First-principles data

| Compound | Symmetry | Case | Method | Remark | Result | experimental value |
|---|---|---|---|---|---|---|
| Zr₂Ag | Cmcm | - | DFT (PBE) | - | average volume per atom 20.9 Å^3/atom | Zr2Ag (I4/mmm): volume = 21.08 Å³/atom (diffraction) |
| Sr2Pd2In | C2/c | - | DFT (r2SCAN) | - | minimum first-shell distance around Sr 3.216 angstrom; first-shell Sr bond distance (max.) 3.885 angstrom | - |
| SiC2 | P-3m1 | +1% biaxial strain in the (0001) plane, other dimensions held | PBEsol0 | - | calculated lowest direct band-gap energy E_dir 3.840 eV | - |
| Cu₂SnP₂Cl₂ | Fmm2 | - | PBE+D3(BJ) | - | cell length a 6.112 angstrom; b lattice parameter 7.871 angstrom; unit-cell edge length c 11.98 angstrom; calculated density 4.364 g/cm³; mean nearest-neighbor separation 2.333 angstrom; minimum first-shell distance around P 2.128 angstrom | - |
| FeB-type HfSi | Pnma | +2.4% biaxial strain in the (100) plane | DFT (PBEsol) | - | average volume per atom 17.3 Å^3/atom | unstrained HfSi (Pnma): volume = 16.97 Å³/atom (diffraction) |
| NiAs-type PtBi | - | - | DFT (PBEsol) | - | D(E) averaged from about 0.2 eV below to about 0.2 eV above EF 0.486 states/eV per atom; ⟨vF⟩ 8.635 10⁵ m/s | - |
| WTiRu₂O₈ | P2/m | - | PET-MAD-S 1.6 (machine-learned potential) | - | Hill shear modulus 94.09 GPa; E_Hill 247.3 GPa; Poisson's ratio (Hill) 0.314; longitudinal sound speed in the polycrystalline material 6.919 km/s; vt (polycrystal) 3.602 km/s; Debye temperature from elastic constants 544.2 K | - |
| La₂AgZnSb₄ | P4̄m2 | - | DFT (LDA) | - | heat of formation -0.74 eV per atom | - |
| ordered In₀.₇₅Ga₀.₂₅Te₀.₅Se₀.₅ | P3m1 | +0.5% isotropic strain within the (0001) plane | PBE+D3(BJ) | - | lattice strain Δd/d0 of the (0001) planes -0.294 % | - |
| SrPbAsBr | Pmm2 | - | revPBE | - | hole effective mass mh* harmonically averaged over directions 0.881 m₀ | - |
| MnPSe₃ | - | free-standing 2D crystal, constrained to the MnPS₃ lattice | DFT (PBE) | - | D(E) averaged from about 0.2 eV below to about 0.2 eV above EF 0.378 states/eV per atom; spin polarisation near the Fermi level 56.56 %; maximum site-projected spin moment 3.989 Bohr magnetons | - |
| B1 AlP | - | - | DFT (PBEsol) | without LO-TO splitting | highest Γ-point phonon frequency 245 cm-1 | AlP (zincblende, F-43m): zone-centre TO phonon = 54.5 meV |
| LiHgB2C2 | P-3m1 | at 4 GPa | r2SCAN+D3(BJ)-ATM | - | D(E) averaged from about 0.2 eV below to about 0.2 eV above EF 0.220 states/eV per atom | - |
| PbHg4S5 | Imm2 | - | HSE06@PBE | - | calculated energy gap 1.25 eV | - |
| HgS | P3221 | - | GW (G₀W₀@PBE) | - | calculated lowest direct band-gap energy E_dir 3.034 eV | band gap = 2.1 eV (cinnabar (alpha), direct) |
| HfSiC₂ | P3m1 | - | PET-OMat-S (machine-learned potential) | - | average volume per atom 13.3 Å^3/atom | - |
| CuInSe₂ | P4̄m2 | - | optB88-vdW | without LO-TO splitting | highest Γ-point phonon frequency 200 cm-1 | CuInSe2 (I-42d): highest zone-centre phonon = 212 cm⁻¹ (unpolarised far-infrared reflectivity) |
| Ti₂Nb₂VN₅ | R3m | - | MACE-MPA-0 (machine-learned potential) | - | heat of formation -1.30 eV per atom | - |
| Hf2ZrTiO8 | P-42m | - | DFT (LDA) | - | lowest ω_opt(Γ) (< 0 if imaginary) 109.9 cm-1; average electronic part of the relative permittivity 5.670; polarization-averaged long-wavelength refractive index 2.381; signed birefringence (nε − nω) -0.002 | - |
| SrAl₄ | I4/mmm | - | DFT (PBEsol) | without LO-TO splitting | highest Γ-point phonon frequency 372 cm-1 | - |
| GaAlO₃ | Cm | - | DFT (PBEsol) | - | cell length a 12.07 angstrom; b lattice parameter 2.983 angstrom; unit-cell edge length c 5.724 angstrom; calculated density 4.801 g/cm³; mean nearest-neighbor separation 1.828 angstrom; β (conventional cell) 103.8 deg | - |
| AlBAsSb | R3m | - | DFT (LDA) | - | D(E) averaged from about 0.2 eV below to about 0.2 eV above EF 0.314 states/eV per atom | - |
| rock-salt AgF | Fm3̄m | +1.5% isotropic strain within the (001) plane | PET-MAD-S 1.6 (machine-learned potential) | - | average volume per atom 15.1 Å^3/atom | unstrained AgF (Fm-3m): volume = 14.89 Å³/atom (diffraction) |
| β-Ge₃N₄ | - | -0.75% isotropic strain within the (0001) plane | DFT (r2SCAN) | doubtful: it includes the strain energy of another functional's geometry | strain energy 4.838 meV/atom | - |
| ordered Sn₀.₂₅Si₀.₇₅C | P4̄3m | uniaxial strain ε = -0.8% along [111] | DFT (LDA) | - | calculated energy gap 1.72 eV | - |
| Pb2SnS3 | P-3m1 | - | PET-OMat-S (machine-learned potential) | - | average volume per atom 26.3 Å^3/atom | - |
| ordered GaP₀.₅As₀.₅ | P3m1 | - | DFT (PBEsol) | - | lowest ω_opt(Γ) (< 0 if imaginary) 63.70 cm-1 | - |
| β-LiAlH₄ | - | - | DFT (PBEsol) | - | average volume per atom 8.5 Å^3/atom | LiAlH4 (P21/c): volume = 11.47 Å³/atom (diffraction) |
| Sr₄WFe₃O₁₂ | P4/mmm | - | DFT (PBEsol) | - | D(E) averaged from about 0.4 eV below to about 0.4 eV above EF 0.274 states/eV per atom; spin polarisation near the Fermi level -33.21 %; maximum site-projected spin moment 3.311 Bohr magnetons | - |
| CaFe₂In₃Al₆ | P6/mmm | - | DFT (PBE) | - | maximum site-projected spin moment 0.000 Bohr magnetons | - |
| Ta₂PbSiGe₄ | P4̄2m | +2% (001) biaxial strain, out-of-plane dimension fixed | DFT (PBE) | - | mean nearest-neighbor separation 2.560 angstrom; minimum first-shell distance around Pb 2.918 angstrom; first-shell Pb bond distance (max.) 2.918 angstrom | - |
| MgY₄Co | F4̄3m | - | DFT (PBE) | - | net spin moment 0.00 μB per atom | - |